First-principles data

When SnSb₂Te₃ (P3m1) is calculated with r2SCAN+rVV10, the magnetic moment per atom is 0.00 μB per atom.
When ilmenite-type ZnTiO3 (R-3) is calculated with DD-r2SCANH with spin-orbit coupling, the bandgap difference (lowest direct − fundamental, DD-r2SCANH) is 0.02 eV.
When LiNi₃AlO₅ (403̄) (Cm) is calculated with r²SCAN, the specific surface energy is 1.12 J/m2.
When sulvanite (Cu₃VS₄) is calculated with r²SCAN, the decomposition energy for release of solid S is 1.01 eV per S atom and the relative mass loss Δm/m_0 for the first S removal step is 23.1 %.
When Ca₂GaGeN (P2₁/m) is calculated with the RPA on formation and cohesion (on r2SCAN's orbitals), the atomisation energy per atom within the random phase approximation (RPA) is 3.66 eV per atom and the compound formation energy from RPA total energies is -0.76 eV per atom.
We ran r²SCAN on CaSc₄O₆ (C2/m) and found that its shear modulus is 95.8 GPa and its elastic modulus (E) is 237 GPa.
Measurements on Hg3S2Cl2 (I213) find an optical gap of 3.2 eV. When corderoite (Hg₃S₂Cl₂) is calculated with G0W0 from HSE06, the smallest direct quasiparticle gap from G0W0 on top of HSE06 is 3.90 eV and the minimum direct gap minus fundamental gap (G0W0 on HSE06) is 0.00 eV.
When a (100) slab of Sc₂Se₃ (scandium(III) selenide) (Fddd) is calculated with r2SCAN+rVV10, the ionization potential is 5.60 eV.
We ran r2SCAN+rVV10 on Sr₆HfSe₈ (Fm3̄m) and found that its shear modulus is 28 GPa and its elastic modulus (E) is 68 GPa.
We ran r²SCAN on CuPt-ordered Ga₂AsP and found that its shear modulus is 52 GPa and its elastic modulus (E) is 129 GPa.
Experimentally, TlInS2 (P63/mmc) has a volume of 23.43 Å³/atom (diffraction). When TlSe-type TlInS2 (I4/mcm) is calculated with the RPA on the volume (on r2SCAN's orbitals), the V_0 (RPA) is 25.27 Å^3/atom.
When the (10-12) surface of BaSb2O6 (P-31m) is calculated with r²SCAN, the specific surface energy is 0.88 J/m2.
We ran r2SCAN+rVV10 on Rb₂P₂S₆ (Immm) and found that its V/N is 26.6 Å^3/atom.
We ran GGA-PBEsol on Zr2S (Pnnm) and found that its shear modulus is 75 GPa and its elastic modulus (E) is 191 GPa.
We ran r2SCAN+rVV10 on MgZn3Te4 (I-42m) and found that its V/N is 29.4 Å^3/atom.
We ran r²SCAN on orthorhombic sodium perchlorate (Cmcm) and found that its magnetic moment per atom is 0.00 μB per atom.